## Mo3Pt3Co2 (Pmm2), on the lattice of Mo3Ru3Co2
optPBE-vdW results
net spin moment: 0.30 Bohr magnetons per atom

## MgMnCu<sub>4</sub>Zn<sub>2</sub> (P4/mmm), (100) biaxial strain, ε = +3%
PBEsol results
net spin moment: 0.00 Bohr magnetons per atom

## CoRh<sub>2</sub>Pd<sub>2</sub> (I4/mmm)
optPBE-vdW results
net spin moment: 0.62 Bohr magnetons per atom

## Mn<sub>2</sub>FePtNi<sub>8</sub> (Cm), (100) in-plane biaxial strain of +1.6%, no out-of-plane cell relaxation
PBEsol results
net spin moment: 1.22 Bohr magnetons per atom

## MnGeO2 (Cmc21), +2% biaxial strain in the (010) plane, other dimensions held
HSE06 results
net spin moment: 0.00 Bohr magnetons per atom

## MgFePd6 (Fmm2)
PBEsol results
net spin moment: 0.56 Bohr magnetons per atom

## double perovskite Ba<sub>2</sub>LuRuO<sub>6</sub>, relaxed from Fm-3m
SOGGA results
net spin moment: 0.29 Bohr magnetons per atom

## HfZrCo2Cu2Zn2 (P-4m2)
HSE06 results
net spin moment: 0.45 Bohr magnetons per atom

## Mn<sub>2</sub>CoIn (F-43m)
LDA (VWN) results
remark: doubtful
net spin moment: 0.49 Bohr magnetons per atom
expt.: saturation moment per atom 0.475 μB (polycrystal, 5 K, SQUID)

## UCuP2 (P4/nmm)
PBEsol results
net spin moment: 0.50 Bohr magnetons per atom
expt.: UCuP2 (I4/mmm): saturation moment per atom 0.245 μB (single crystal, magnetisation)

## Rb2LiCrI6 (P-3m1), -2.25% biaxial strain in the (0001) plane, other dimensions held
HSE06 results
net spin moment: 0.30 Bohr magnetons per atom

## Ba<sub>2</sub>PdNiSb<sub>2</sub> (P-6m2)
HSE06 results
net spin moment: 0.05 Bohr magnetons per atom

## Rh2MnIn (P4/mmm), spins parallel
AM05 results
net spin moment: 1.08 Bohr magnetons per atom

## Ca<sub>2</sub>V<sub>3</sub>O<sub>8</sub> (C2/m), (001) biaxial strain, ε = +1.5%
LDA results
net spin moment: 0.23 Bohr magnetons per atom

## CrAl (Fd-3m), (110) biaxial strain, ε = -1.5%
LDA results
net spin moment: 0.00 Bohr magnetons per atom

## Rb<sub>6</sub>Fe<sub>2</sub>O<sub>5</sub> (Cm)
HSE06 results
net spin moment: 0.00 Bohr magnetons per atom

## CrCo<sub>7</sub> (P4/mmm), (001) biaxial strain, ε = +3%
PBEsol results
remark: doubtful
net spin moment: 0.97 Bohr magnetons per atom

## hematite (Fe<sub>2</sub>O<sub>3</sub>), pressure: 10 GPa
WC results
remark: doubtful: the result may owe much to the strain of another method's geometry
net spin moment: 0.40 Bohr magnetons per atom
expt.: Fe2O3 (α (hematite), R-3c) at ambient pressure: saturation moment per atom 0.002 μB (in a saturating field, along perpendicular to [111], weak ferromagnetic moment of canted antiferromagnet)

## ErNiAs (F-43m)
HSE06 results
net spin moment: 1.00 Bohr magnetons per atom

## FeNiF<sub>6</sub> (R-3), in the FePdF<sub>6</sub> lattice
HSE06 results
remark: doubtful: the cells may be in different spin or electronic states, so their differences needn't come from the stated change
net spin moment: 0.75 Bohr magnetons per atom

## CsRbCoAs2 (Cmcm)
PBE results
net spin moment: 0.21 Bohr magnetons per atom

## Cu<sub>2</sub>MnGeS<sub>4</sub> (I-42m), (001) biaxial strain, ε = +2%
r²SCAN results
net spin moment: 0.62 Bohr magnetons per atom

## Ta<sub>5</sub>Fe<sub>4</sub>Cu (P4/mmm)
HSEsol results
net spin moment: 0.42 Bohr magnetons per atom

## W<sub>5</sub>Mn<sub>3</sub> (I4/mmm)
PBEsol results
remark: doubtful
net spin moment: 0.09 Bohr magnetons per atom

## Ta<sub>3</sub>Fe<sub>2</sub>Au (P4/mmm), in the Zr<sub>3</sub>Fe<sub>2</sub>Au lattice
r²SCAN results
net spin moment: 0.46 Bohr magnetons per atom

## Pb2FeBiO6 (Fm-3m)
PBEsol+SOC results
net spin moment: 0.43 Bohr magnetons per atom

## MnSnSe4 (P2/m), spins 90° spiral
LDA results
net spin moment: 0.00 Bohr magnetons per atom

## CoNiCu<sub>3</sub> (Imm2), pressure: 10 GPa
r²SCAN results
net spin moment: 0.43 Bohr magnetons per atom

## VSn<sub>3</sub>Se<sub>8</sub> (P-3m1), (0001) biaxial strain, ε = -2.25%
r²SCAN+SOC results
net spin moment: 0.09 Bohr magnetons per atom

## KMn<sub>2</sub>Br<sub>7</sub> (Cmmm)
HSE06 results
remark: not the ground state
net spin moment: 0.80 Bohr magnetons per atom

## MgNbCo<sub>2</sub> (Fm-3m)
LAK results
net spin moment: 0.30 Bohr magnetons per atom

## TaRuCoGa (F-43m), (111) in-plane biaxial strain of +2%, no out-of-plane cell relaxation
r²SCAN results
net spin moment: 0.25 Bohr magnetons per atom